Calculated properties

Q: What does HSE give for WRh$_{2}$Al (P4/mmm, no. 123)?
A: The compression modulus is 273 GPa.

Q: What does PET-OMat-S (machine-learned potential) give for TaRh$_{2}$Ni (P4/mmm, no. 123)?
A: The compression modulus is 243 GPa.

Task: estimate the GGA-PBEsol result for Ba3O2Te (P-3m1).
Answer: compression modulus 55 GPa

Q: What does GGA-PBEsol give for In$_{4}$NP$_{2}$As (P$\bar{4}$m2, no. 115)?
A: The compression modulus is 74 GPa.

Task: estimate the GGA-PBEsol result for CaBi$_{2}$O$_{6}$ (P$\bar{3}$1m, no. 162).
Answer: compression modulus 86 GPa

Task: estimate the EAM (force field) result for Ta$_{3}$TiMo$_{2}$ (P4/mmm, no. 123).
Answer: compression modulus 188 GPa

Task: estimate the MACE-MPA-0 (machine-learned potential) result for Nb$_{3}$Co$_{2}$In$_{3}$ (P$\bar{6}$2m, no. 189).
Answer: compression modulus 141 GPa

Task: estimate the r²SCAN result for BaO (P63/mmc).
Answer: compression modulus 61 GPa
Experimentally, BaO (Fm-3m) has a bulk modulus of 72 GPa (powder).

Task: estimate the GGA-PBEsol result for RuGe$_{2}$ (I4/mcm, no. 140).
Answer: compression modulus 172 GPa

Q: What does PET-MAD-S 1.6 (machine-learned potential) give for NaGaS$_{2}$ (I$\bar{4}$2d, no. 122)?
A: The compression modulus is 36 GPa.

Q: What does GGA-PBEsol give for Zr$_{4}$PdPtSi$_{4}$ (C2/m, no. 12)?
A: The compression modulus is 171 GPa.

Q: What does GGA-PBEsol give for TaNbGaB (Cm, no. 8)?
A: The compression modulus is 176 GPa.